Calculated properties

Compound  Symmetry  System  Theory  Remark  Result  experiment
Fe$_{2}$SSe  P4mm, #99  sheet, 2-layer  rev-vdW-DF2  doubtful  mean distance to the nearest neighbour 2.193 Å; height between the outermost atoms 7.859 Å; mean spacing of the layers 5.246 Å  -
Hg$_{2}$AsI(11-20) surface  R3m, #160  8.9 Å thick film  LDA  -  surface energy 0.18 J/m2  -
GaTa$_{2}$Sc$_{2}$As  F222, #22  -  r²SCAN+D3(BJ)  -  density of states within about 0.4 eV of the Fermi level 0.385 states/eV per atom  -
tetragonal silicon(IV) sulfide  -  -  PET-OMAD-S (machine-learned potential)  -  volume 21.8 Å³/atom  volume 21.34 Å³/atom (diffraction)